First-principles data

According to PBE+D3(BJ), trigonal ordered HgS0.5Se0.5 (P3m1) (remark: doubtful: it includes the strain energy of another functional's geometry) has a total energy with respect to the Pmc21-ordered phase of 3.534 meV/atom. At the GGA-PBE level, orthorhombic Ir2Co2P (Ccc2) shows a net magnetic moment μ of 0.66 μB per atom. According to GGA-PBEsol, orthorhombic Ti3Al5 (Pmmm) ((010) plane strained biaxially by +2%) has a cell length a of 3.960 angstrom, a cell length b of 3.938 angstrom, a cell length c of 8.216 angstrom, a D_calc of 3.610 g/cm³, an average nearest-neighbor distance of 2.775 angstrom and a shortest Al–X distance (X in the first shell) of 2.756 angstrom. According to r²SCAN, MgZnO2 (P-3m1) (-1.2% uniaxial strain along [11-20]) has an orientationally averaged effective hole mass (harmonic average) of 1.297 m_e, an E(ε) − E(0) of 1.173 meV/atom and a σ (uniaxial, tension positive) of -3.322 GPa. At the rev-vdW-DF2 level, ZnPtAgGa (F-43m) shows a near-Fermi-level density of states (DOS, window half-width ≈ 0.2 eV) of 0.346 states/eV per atom and an average vF of 9.558 10⁵ m/s. According to GGA-PBEsol, trigonal CsVMo2O8 (P-3m1) (at 4 gigapascals) has a cell length a of 5.601 angstrom, a cell length c of 7.307 angstrom, a D_calc of 4.214 g/cm³, an average nearest-neighbor distance of 1.875 angstrom, a shortest Cs–X distance (X in the first shell) of 2.972 angstrom and a first-shell Cs bond distance (max.) of 3.241 angstrom. When CsVMo2O8 (P-3m1) at ambient pressure is measured, a = 5.662, c = 7.976 Å (diffraction). According to LDA, monoclinic Al2Zr2O7 (C2/m) (at 8 gigapascals) has an orientationally averaged effective hole mass (harmonic average) of 1.571 m_e. At the HSE level, cubic HfO2 (Fm-3m) (at 8 GPa) shows a calculated direct band gap of 5.516 eV. Experimentally, HfO2 (phase not stated) at ambient pressure has a smallest direct gap of 5.9 eV. At the PET-MAD-S 1.6 (machine-learned potential) level, wurtzite AlN (+2% [11-20] uniaxial strain) shows a volume of 10.5 Å³/atom. When unstrained AlN (P63mc) is measured, the volume is 10.43 Å³/atom (diffraction). According to SevenNet-0+D3(BJ) (machine-learned potential), InGaY2N4 (P-42m) (-0.75% biaxial strain in the (100) plane) has an E(ε) − E(0) of 0.617 meV/atom and a ⟨σ∥⟩ (tension positive) of -0.844 GPa. At the GGA-PBE level, orthorhombic ordered HfSn0.5Si0.5O4 (Cmm2) shows a conduction-band effective mass of 0.44 m_e. At the GGA-PBE level, orthorhombic SnCd2SeTe2 (Imm2) shows a volume of 28.3 Å³/atom. According to GGA-PBEsol, NbSiC2 (P3m1) has a near-Fermi-level density of states (DOS, window half-width ≈ 0.4 eV) of 0.365 states/eV per atom. According to PBE0@PBE, orthorhombic GeSi2O6 (C222) (+2% [001] uniaxial strain) has a calculated direct band gap of 6.935 eV. According to GGA-PBEsol, trigonal ZrNb4VN6 (P3m1) (at 4 gigapascals) has a relative change in volume ΔV/V0 of -1.212 %. According to r²SCAN, monoclinic HfTaO4 (P21/c) (remark: doubtful: it includes the strain energy of another functional's geometry) has a formation enthalpy of -3.29 eV/atom.